| compound | symmetry | system | experiment | functional | remark | EA [eV] |
|---|---|---|---|---|---|---|
| AgTlSe2 | R3m | (11-20) surface, 6.5 Å film | - | PBEsol | - | 5.07 |
| In₂GaAl₂P₅ | R3m | (112̄0) face, 4.0-Å-thick slab | - | PBE | - | 3.56 |
| Al₃PAs₂ | I4̄m2 | (100) face, 9.9-Å-thick slab | - | HSE06 | - | 4.46 |
| α-PtO2 | P-3m1 | sheet, 1 layer | - | PBE0@PBE | - | 4.60 |
| InAlB₂Sb₄ | Cm | (010) face, 4.0-Å-thick slab | - | PBE+D3(BJ) | - | 4.05 |
| ZnO | P42/mnm | (110) surface, 9.8 Å film | ZnO (phase not stated): electron affinity = 4.1 eV (from conduction band level) | PBEsol | - | 4.80 |
| rhombohedral Sb₂Te₃ | R3̄m | 2D form, 1-layer slab | - | PBE+D3(BJ) | - | 4.14 |
| wurtzite CdS | - | (112̄0) face, 8.3-Å-thick slab | CdS (P63mc): electron affinity = 4.8 eV (single crystal, photoemission) | revPBE+D3 | - | 4.02 |
| CdSb | Pbca | (010) surface, 4.1 Å film | - | HSE06 | - | 3.36 |
| Al3In2GaSe6 | - | sheet | - | MS2 | doubtful | 3.68 |
| InAlN₂ | Pna2₁ | (100) face, 8.6-Å-thick slab | - | HSE06@PBE | - | 4.03 |
| Sb₄SSe₅ | - | 2D form | - | PBE | - | 4.82 |
| HfTiO₄ | P2/c | (001) face, 10.2-Å-thick slab | - | HSE06 | - | 3.34 |
| SbPO₄ | P2₁/m | (010) face, 14.6-Å-thick slab | - | PBEsol | - | 3.15 |
| MgZn₂Te₃ | - | (100) slab, thickness ≈ 11 Å, indexed as {110} in the underlying cubic cell, Se substituted for the outermost Te | - | PBE+D4 | - | 3.81 |
| tetragonal perovskite BaPbO₃ | - | (100) face, 12.0-Å-thick slab | - | PBEsol | - | 5.81 |